AuNi₂Pt₃ in P4/mmm; PBEsol; atomic volume 13.9 Å³ per atom
BeP₂ in P4₁2₁2; PBEsol; atomic volume 16.1 Å³ per atom
MgGa2Se4 in P-42m; PBEsol; atomic volume 24.8 Å³ per atom
A15 GaNb₃; MS0; atomic volume 17.0 Å³ per atom [expt.: volume = 17.21 Å³/atom (diffraction)]
AlBr₆GaPb in R3; optPBE-vdW; atomic volume 35.1 Å³ per atom
SSe₂TeTiZr in P2/m; r2SCAN+D3(BJ); atomic volume 24.3 Å³ per atom
AgAl₅GaSr in P4mm; rMS-RPBEl; atomic volume 20.7 Å³ per atom
As₂LaPd₂Sr in P3̄m1; r2SCAN; atomic volume 23.1 Å³ per atom
Ga₆SSe₃Te₂ in Cm; PET-OMAD-S+D3(BJ) (machine-learned potential); atomic volume 23.9 Å³ per atom
P₂S₃ in Pmn2₁; rVV10; atomic volume 25.0 Å³ per atom
CeFeGe₃ in Fmm2; PET-OMat-S (machine-learned potential); atomic volume 18.3 Å³ per atom
BaYZn2Ge2 in P-3m1; PBEsol; atomic volume 22.9 Å³ per atom